First-principles data

formula  symmetry  system  measured  functional  remark  result
ordered Mg$_{0.8}$Cd$_{0.2}$O  I4/m, no. 87  -  -  MACE-MPA-0 (machine-learned potential)  -  lowest optical phonon frequency at Γ (imaginary shown as negative) 152.4 1/cm
Al3 O6 Y1  C2/m, no. 12  -  -  DFT-r2SCAN  -  volume 11.4 Å^3/atom
Fe1 Mn7 Ni8  Fmmm, no. 69  -  -  PET-OMat-S (machine-learned potential)  -  B$_{0}$ 159 GPa
Nb3AsP2  Cm  +1.5% biaxial strain in the (001) plane  -  PET-MAD-S 1.6 (machine-learned potential)  -  volume 16.8 Å^3/atom
antimony  Pm$\bar{3}$m, no. 221  -  a = 3.16 Å (diffraction); Sb (grey, R-3m): density 6.69 g/cm³  DFT-PBE  -  crystal density 6.732 g/cc; avg. NN distance r$_{NN}$ 3.108 angstrom; a-axis lattice constant 3.108 angstrom; average distance from the Sb site to its 6 nearest neighbors 3.108 angstrom
Ca1 O9 Pb2 Zr3  Amm2, no. 38  -  -  DFT-PBE  -  computed smallest valence-to-conduction band gap at the same k-point 3.317 eV
Mo1 Ru1 Ta1 W1  F$\bar{4}$3m, no. 216  +3% (001) biaxial strain  -  DFT-PBEsol  -  crystal density 14.59 g/cc; avg. NN distance r$_{NN}$ 2.751 angstrom; smallest first-neighbour distance of tantalum 2.751 angstrom; longest Ta bond length in the first coordination shell 2.751 angstrom; ε$_{⊥}$ (normal to the (001) plane) -2.348 %
B1 indium nitride  -  -  InN (wurtzite, P63mc): density 6810 kg/m³, or 6.81 g/cm³ (300 K)  DFT-PBEsol  -  crystal density 8.563 g/cc; avg. NN distance r$_{NN}$ 2.320 angstrom; a-axis lattice constant 4.641 angstrom; shortest distance between indium and a neighbouring atom 2.320 angstrom
ordered AlSe$_{0.5}$S$_{0.5}$  P6$_{3}$mc, no. 186  -  -  PBE+D3(BJ)  -  crystal density 2.985 g/cc; avg. NN distance r$_{NN}$ 2.382 angstrom; a-axis lattice constant 3.636 angstrom; lattice constant c 16.03 angstrom; average distance from the Al site to its 4 nearest neighbors 2.428 angstrom
InGaSe2  -  sheet, -1.5% biaxial strain in its plane  -  DFT-r2SCAN  doubtful  VBM depth below vacuum 6.33 eV
tetragonal barium titanate  P4mm, no. 99  -  volume 12.86 Å³/atom (diffraction)  r2SCAN+rVV10  -  volume 12.8 Å^3/atom
Cd1 O10 Sn4 Zn1  Amm2, no. 38  -1% (010) biaxial strain  -  DFT-PBEsol  -  E(ε) − E(0) 2.279 meV atom⁻¹; average in-plane stress (tensile positive) -2.396 GPa